{"compound": "In3Ga3P5As", "space_group": "Cm", "system": "2 + 2 superlattice", "method": "MACE-MPA-0+D3(BJ) (machine-learned potential)", "energy of formation [eV per atom]": -0.25}
{"compound": "Mg2ZnCdTe4", "space_group": "P-4m2", "system": "1 + 1 superlattice", "method": "PET-MAD-S 1.6+D3(BJ) (machine-learned potential)", "bulk modulus [GPa]": 40}
{"compound": "Al2 In4 N1 P1 Sb4", "space_group": "P-4m2, #115", "system": "superlattice with a 1 + 1 repeat", "method": "PET-MAD-S 1.6 (machine-learned potential)", "volume [Å³ per atom]": 27.6}
{"compound": "S2 Se2 Sn1 V1", "space_group": "P3m1, #156", "system": "superlattice with a 2 + 2 repeat", "method": "PBE", "remark": "doubtful: it includes the strain energy of another functional's geometry", "energy of formation [eV per atom]": -0.46}
{"compound": "Au2 Bi2 Cl2 N1 P1", "space_group": "R3m, #160", "system": "superlattice with a 2 + 2 repeat", "method": "rVV10", "density [g/cm³]": 7.654, "mean distance to the nearest neighbour [Å]": 2.505, "lattice constant a [Å]": 4.058, "lattice constant c [Å]": 84.68, "mean distance from P to its 4 nearest neighbours [Å]": 2.544, "mean distance from N to its 4 nearest neighbours [Å]": 2.299}
{"compound": "Pd1 Pt3 Si4", "space_group": "Pm, #6", "method": "AM05", "theoretical band gap [eV]": 0.00}
{"compound": "Ce1 Cu2 La1 Sn2", "space_group": "P-3m1, #164", "system": "superlattice with a 1 + 1 repeat", "method": "r2SCAN", "remark": "doubtful: the average over energy may be far from the value at the Fermi level itself, and can even change the other way", "density of states within about 0.4 eV of the Fermi level [states/eV per atom]": 0.819, "spin polarisation near the Fermi level [%]": 58.24}
{"compound": "SnBiSbS4", "system": "sheet, two layers, turned 180°, S over S", "method": "PBE0@PBE", "theoretical band gap [eV]": 1.48}
{"compound": "InGaSe2", "system": "sheet, two layers, turned 180°, Se over a hollow", "method": "PBE+D3(BJ)", "theoretical band gap [eV]": 0.98}
{"compound": "InMgSiN3", "space_group": "Cc", "method": "r2SCAN", "volume [Å³ per atom]": 12.1}
{"compound": "KNaLi2Cl2I2", "space_group": "R3m", "system": "2 + 2 superlattice", "method": "PET-MAD-S 1.6+D3(BJ) (machine-learned potential)", "volume [Å³ per atom]": 25.7}
{"compound": "B3 Fe2 Pt1", "space_group": "Cmcm, #63", "method": "LDA", "remark": "not the ground state; doubtful: it includes the strain energy of another functional's geometry", "energy of formation [eV per atom]": -0.25}
{"compound": "Bi2 Se1 Te2", "system": "atomically thin sheet, bilayer, 180° twist, Te on top of Se", "method": "r²SCAN+D3(BJ)", "remark": "doubtful", "ionization potential [eV]": 6.02}
{"compound": "ordered NiGa0.5Al0.5", "space_group": "P4/mmm, #123", "method": "LDA", "density of states within about 0.4 eV of the Fermi level [states/eV per atom]": 0.441}
{"compound": "Al2 Co2 Ti1 W1", "space_group": "Imm2, #44", "system": "superlattice with a 1 + 1 repeat", "method": "EAM (force field)", "remark": "doubtful: it relaxed to a cell whose proportions differ from the given one's by over 8%", "volume [Å³ per atom]": 14.7}
{"compound": "LaPt2AlSi", "space_group": "P4/nmm", "method": "PBE", "volume [Å³ per atom]": 19.2}
{"compound": "Cd2 Pt1 Zn1", "space_group": "Pmm2, #25", "method": "PET-MAD-S 1.6 (machine-learned potential)", "volume [Å³ per atom]": 17.3}
{"compound": "C2 Mo2 Nb1 Si2 W1", "space_group": "P3m1, #156", "system": "superlattice with a 1 + 1 repeat", "method": "PET-OMat-S (machine-learned potential)", "volume [Å³ per atom]": 12.9}
{"compound": "N1 Ta1 W1", "space_group": "R-3m, #166", "system": "superlattice with a 2 + 2 repeat", "method": "PET-OMat-S (machine-learned potential)", "shear modulus (Hill average) [GPa]": 70.46, "Young's modulus (Hill average) [GPa]": 194.6, "elastic constant C11 [GPa]": 373.7, "elastic constant C12 [GPa]": 226.0, "elastic constant C13 [GPa]": 230.2, "elastic constant C33 [GPa]": 334.2}
{"compound": "CuAu-type In0.5Ga0.5P", "experiment": "In0.5Ga0.5P (alloy, F-43m): band gap 1.9 eV (295 K)", "method": "GW (G₀W₀@PBE)", "theoretical band gap [eV]": 1.65}
{"compound": "ordered KPbP0.5Sb0.5", "space_group": "P3m1, #156", "method": "PBE", "energy of formation [eV per atom]": -0.28}
{"compound": "indium monotelluride (InTe)", "system": "atomically thin sheet, 180°-twisted bilayer with Te in the hollow position", "method": "HSE06", "theoretical band gap [eV]": 1.50}
{"compound": "InSbTe3", "system": "sheet", "method": "PBEsol+D3(BJ)", "remark": "doubtful", "ionization potential [eV]": 4.84}
{"compound": "Ge2 Sb1 Sc1 Se5", "system": "atomically thin sheet", "method": "r²SCAN+rVV10", "remark": "doubtful", "electron affinity [eV]": 4.12}